Calculated properties

formula & symmetry & functional & result & experiment \\
\hline
rhombohedral MoVF6 & #148 & r2SCAN+U & magnetization M 0.62 μ_B/atom & - \\
monoclinic Sc3YS6 & #12 & r²SCAN & magnetization M 0.00 μ_B/atom & - \\
monoclinic Cr3KO8 & #12 & r²SCAN & volume 14.8 Å³ per atom & volume 14.89 Å³/atom (diffraction) \\
tetragonal Co2EuGe2 & #139 & r²SCAN & elastic shear modulus 69.4 GPa; modulus of elasticity 169 GPa & - \\
orthorhombic CrLiH2O & #44 & r²SCAN & mass density 2.73 g/cc; decomposition energy (negative if stable) 208 meV/atom; atomization energy per atom 3.39 eV atom⁻¹ & - \\
LiNi2In & Fm-3m & r²SCAN & formation energy from the elements -0.11 eV atom⁻¹ & - \\
La2NiMnO6 & Pmma & r²SCAN & mass density 7.00 g/cc; decomposition energy (negative if stable) 28 meV/atom; atomization energy per atom 6.09 eV atom⁻¹ & - \\
rhombohedral SnPdF6 & #148 & r²SCAN & F2 release energy 4.70 eV per molecule; first-step weight loss due to F2 release 11.2 % & - \\
monoclinic Ru2NiSr3O9 & #15 & r²SCAN & spin polarisation of the current along its most favourable direction 0.0 %; largest altermagnetic splitting between spin-up and spin-down bands 0.00 eV; average AM spin splitting 0.000 eV; energy by which the lowest altermagnetic ordering is favored over its best non-AM competitor -1.1 meV per magnetic atom & - \\
KLi4BaSb3 & P4/mmm & HSE06 & theoretical minimum direct energy gap 0.70 eV & - \\
hexagonal Cr3Ti3Si2B & #189 & r²SCAN & largest local moment 1.78 μB; magnetisation μ_0M 0.46 T; magnitude of the spin polarization at the Fermi level 35 %; energy change from FM to the most stable non-FM ordering 122 meV per magnetic atom & - \\
tetragonal lead diselenide (PbSe2) & #140 & r2SCAN+rVV10 & volume 26.8 Å³ per atom & - \\
rhombohedral Fe3LiO6 & #146 & r2SCAN+U & magnetization M 0.30 μ_B/atom & - \\
triclinic V2MgF6 & #1 & r2SCAN+U & formation energy from the elements -3.25 eV atom⁻¹ & - \\
NiTiCl6 & R-3 & r2SCAN+U & compression modulus 35 GPa & - \\
trigonal PdNaKC2 & #164 & r2SCAN+rVV10 & compression modulus 44 GPa & - \\